We ran PBE on Al2NiCo in P4/mmm, No. 123 and found that its net magnetic moment is 0.14 μB per atom.
When Pt in Fm-3m is calculated with LDA, the bulk modulus is 309 GPa. In the lab, Pt (Fm-3m) shows a bulk modulus of 273 GPa (300 K, isothermal, fitted with high-temperature data, X-ray diffraction compression).
When MnCaO2 in C2/m, No. 12 (-2.4% isotropic strain within the (001) plane) is calculated with PBE, the longest distance from Mn to its first shell of neighbours is 2.262 Å and the strain normal to the (001) plane is 1.678 %.
We ran PBE on 4H-zinc(II) sulfide in P63mc, No. 186 (+0.8% isotropic strain within the (0001) plane) and found that its lowest optical phonon at the zone centre (negative if imaginary) is 54.33 cm⁻¹, its mean electronic relative permittivity is 5.968 and its long-wavelength refractive index (mean over directions) is 2.443. Experiment gives unstrained ZnS (cubic) a refractive index of 2.368 (wavelength not clearly stated). Experiment gives unstrained ZnS (phase not stated) an electronic permittivity of 5.13 (square of refractive index).
When titania in P63/mmc, No. 194 is calculated with PBEsol, the volume is 24.3 Å³ per atom. Experiment gives TiO2 (P42/mnm) a volume of 10.39 Å³/atom (300 K, diffraction).
When alpha-lithium gallium oxide is calculated with HSE06@PBE, the calculated smallest direct gap is 5.900 eV. As measured, LiGaO2 (orthorhombic, Pna21) has a band gap of 5.6 eV.
We ran PBE on Ba2ScTaO6 in Amm2 (remark: doubtful) and found that its hole mass (harmonic mean over directions) is 1.742 m_e.
When W3TaO8 in Pmmm, No. 47 (-0.75% isotropic strain within the (100) plane) is calculated with PBE, the lattice constant a is 2.763 Å, the lattice constant b is 7.007 Å, the lattice constant c is 7.025 Å, the density is 10.51 g/cm³, the mean distance to the nearest neighbour is 1.986 Å and the shortest distance from W to its first shell of neighbours is 1.973 Å.
We ran PBE on Ga8N5P3 in P3m1, No. 156 and found that its calculated band gap is 0.00 eV.
We ran PBE+D4 on inverse perovskite barium lithium hydride and found that its Poisson's ratio (Hill average) is 0.102, its longitudinal speed of sound in a polycrystal is 4.899 km/s, its transverse speed of sound in a polycrystal is 3.263 km/s and its elastic Debye temperature is 458.6 K.
When NbHf2O6 in P-3m1, No. 164 is calculated with PBEsol, the density of states within about 0.2 eV of the Fermi level is 0.699 states/eV per atom.
We ran r2SCAN on cubic dititanium carbide and found that its bulk modulus is 148 GPa.
We ran optB86b-vdW on Ga5AsSb4 in P4/mmm, No. 123 (constrained to the In5AsSb4 lattice) and found that its density of states within about 0.2 eV of the Fermi level is 0.492 states/eV per atom.
We ran r2SCAN on ScAl2N3 in P63mc (on the lattice of GaAl2N3) and found that its lowest optical phonon at the zone centre (negative if imaginary) is 58.39 cm⁻¹, its mean electronic relative permittivity is 5.028, its long-wavelength refractive index (mean over directions) is 2.242 and its birefringence (extraordinary less ordinary index) is -0.023.
We ran RPBE on AlCo2Ce2As in P4mm, No. 99 and found that its density of states within about 0.2 eV of the Fermi level is 1.773 states/eV per atom, its spin polarisation near the Fermi level is 74.91 % and its largest spin moment on one atom is 0.654 μB.
We ran PBE on γ-titanium monohydride in P42/mmc, No. 131 (-1.5% isotropic strain within the (001) plane) and found that its density of states within about 0.2 eV of the Fermi level is 0.590 states/eV per atom, its mean Fermi velocity is 2.461 10⁵ m/s, its energy relative to the unstrained cell is 2.966 meV/atom and its mean in-plane stress, positive in tension is -3.050 GPa.